With HSE06+D3(BJ), we obtain for ReW<sub>2</sub>S<sub>3</sub>Se<sub>3</sub> in Cm (remark: doubtful: it includes the strain energy of another functional's geometry) a formation energy per atom of -0.6 eV/atom.
Calculations on ordered HfS<sub>0.5</sub>Se<sub>1.5</sub> in Pmn2<sub>1</sub> with DFT (LDA) yield a theoretical bandgap energy of 0.5 eV. Experimentally, HfS0.5Se1.5 (alloy, P-3m1) has a band gap of 1.35 eV (300 K, optical absorption edge).
Calculations on the (10-10) facet of NiIr in R-3m (5.3 Å film) with PBEsol+SOC yield a magnetic moment of 0.1 Bohr magnetons per atom.
With DFT (LDA), we obtain for a neutral missing Zn atom in ZnHg<sub>3</sub>S<sub>2</sub>Se<sub>2</sub> in Cmm2 (32-atom cell, from the pure elements) (remark: doubtful: it includes the strain energy of another functional's geometry) a formation energy of 3.3 eV.